ordered Sc0.5In0.5N in C2/m, +1% equibiaxial strain in (001) by PBEsol => strain-induced change in total energy 2.379 meV/atom, average in-plane stress (tensile positive) 3.306 GPa
Ni4CoSi10 in R-3m, +1.2% equibiaxial strain in (0001) by LDA => lattice constant a 3.817 angstrom, lattice parameter c 45.88 angstrom, ρ 4.944 g/cm³, mean NN distance 2.297 angstrom, min. Ni–1NN distance 2.294 angstrom, maximum distance from Ni to its first-shell neighbors 2.354 angstrom
Ag4Li2O3 in P-3m1, at a pressure of 2 GPa by PBEsol => lattice constant a 3.047 angstrom, lattice parameter c 13.62 angstrom, ρ 7.482 g/cm³, mean NN distance 2.149 angstrom, min. Li–1NN distance 1.895 angstrom, maximum distance from Li to its first-shell neighbors 1.895 angstrom
SnCoNi2 in F-43m by WC (remark: not the ground state) => volume 12.5 Å³ per atom
NiCuAl in F-43m, on the lattice of RuCuAl by PBEsol => mean NN distance 2.427 angstrom, average Ni-site bond length (4 nearest neighbors) 2.427 angstrom
CaC2-type BaO2, +1% equibiaxial strain in (110) by vdW-DF-cx => volume 16.7 Å³ per atom [measured: unstrained BaO2 (I4/mmm): volume 16.33 Å³/atom (diffraction)]
HfSTe, sheet by PBE => lattice constant a 3.716 angstrom, mean NN distance 2.680 angstrom, thickness d from the bottommost to the topmost atom 3.381 angstrom, min. Hf–1NN distance 2.555 angstrom, maximum distance from Hf to its first-shell neighbors 2.555 angstrom
RbCuAlN2 in P-4m2 by PBE => enthalpy of formation -0.09 eV per atom